Computed values

According to r2SCAN meta-GGA, spinel CdIn2O4 in Fd-3m (+1% biaxial strain in the (110) plane) has a volume of 14 Å³/atom. Experimentally, unstrained CdIn2O4 (Fd-3m) has a volume of 13.75 Å³/atom (diffraction).
According to r2SCAN+D3(BJ), rhombohedral F in R-3m (at 4 GPa) (remark: doubtful: two programs disagree under rVV10) has a volume of 11 Å³/atom.
At the rigid-ion Morse (force field) level, rhombohedral NiO₃Zr in R-3 (+1% biaxial strain in the (10-10) plane) shows a volume of 12 Å³/atom.
According to PET-OMat-S (machine-learned potential), monoclinic As₃GaIn₃P in Cm has a volume of 27 Å³/atom.
According to MACE-MPA-0+D3(BJ) (machine-learned potential), trigonal CuScSe₂ in P-3m1 has a volume of 19 Å³/atom.
At the DFT (PBEsol) level, tetragonal AlCa₃N₃ in P4/mmm (-1% uniaxial strain along [001]) shows a volume of 16 Å³/atom.
According to rMS-RPBEl, tetragonal MoNbPd in P4/nmm has a volume of 16 Å³/atom.
According to r2SCAN meta-GGA, tetragonal Ni₂Si₂Ta in I4/mmm has a volume of 13 Å³/atom.
According to r2SCAN+rVV10, tetragonal HfN₂Ni in I4₁/amd (remark: not the ground state; doubtful) has a volume of 10 Å³/atom.
According to r2SCAN meta-GGA, tetragonal BrCd₂ClCs₂F₄ in I4mm has a volume of 26 Å³/atom.
At the HSE06 hybrid DFT level, orthorhombic CNVW₃ in Imm2 (-1.5% biaxial strain in the (010) plane) shows a volume of 11 Å³/atom.
According to PET-OMAD-S (machine-learned potential), KYIn2I3Cl3 in P1 has a volume of 36 Å³/atom.